Simulation summary

[r²SCAN+U+rVV10] FeOF in Pmn21: formation enthalpy = -2.12 eV atom⁻¹
[r2SCAN] PON in I-4m2: formation enthalpy = -1.28 eV atom⁻¹; vs experiment: PON (alloy, I-42d): formation enthalpy -371.7 kJ/mol, or -1.284 eV/atom (298 K, high-temperature solution calorimetry in sodium molybdate melt)
[r2SCAN] Ir4PtB2 in P-3m1: formation enthalpy = -0.15 eV atom⁻¹
[r2SCAN] RbHg4 in Cmmm: formation enthalpy = -0.16 eV atom⁻¹
[r2SCAN] Rb2K5Br7 in Immm: formation enthalpy = -1.96 eV atom⁻¹
[r2SCAN] ordered Na0.5Li0.5CrS2 in Imma: formation enthalpy = -1.25 eV atom⁻¹
[r2SCAN] cubic perovskite CsHgF3 in Pm-3m: formation enthalpy = -2.20 eV atom⁻¹
[r2SCAN] Eu2GaSi3 in P-3m1: formation enthalpy = -0.60 eV atom⁻¹
[HSE06+D3] BiB3O3S3 in R3: formation enthalpy = -1.38 eV atom⁻¹
[r2SCAN] RbFe2O2(PO4) in I-42d: formation enthalpy = -2.00 eV atom⁻¹
[r2SCAN] ordered Sc3Mg0.5Zn0.5N in Fm-3m: formation enthalpy = -0.99 eV atom⁻¹
[r²SCANh] CuCoO(PO4) in C2/c: formation enthalpy = -1.68 eV atom⁻¹
[r²SCAN+rVV10] MgHg2Se3 in Imm2: formation enthalpy = -0.62 eV atom⁻¹
[r2SCAN] Ta2ON2 in Pnma: formation enthalpy = -1.78 eV atom⁻¹
[r2SCAN] LuSBr in P21/c: formation enthalpy = -2.16 eV atom⁻¹
[r²SCAN+U] Mn2AlO2(PO4) in C2: formation enthalpy = -2.57 eV atom⁻¹
[r2SCAN] U3Rh4Ge4 in Immm: formation enthalpy = -0.72 eV atom⁻¹
[r²SCAN+rVV10] Lu2GeBr2 in R-3m: formation enthalpy = -1.58 eV atom⁻¹
[r2SCAN] Sc3Pt4Si4 in Immm: formation enthalpy = -1.09 eV atom⁻¹
[PBE] ErVO4 in I41/a: formation enthalpy = -3.00 eV atom⁻¹
[PBE] La5Pt2Sn in I4/mcm, spin-restricted: formation enthalpy = -0.85 eV atom⁻¹
[r²SCAN+rVV10] Cs2LiAlSb2 in Ibam: formation enthalpy = -0.67 eV atom⁻¹
[r²SCANh] LiYBr2Cl2 in I-4: formation enthalpy = -2.21 eV atom⁻¹
[r2SCAN] ordered Li3Sb0.5As0.5 in I41/amd: formation enthalpy = -0.76 eV atom⁻¹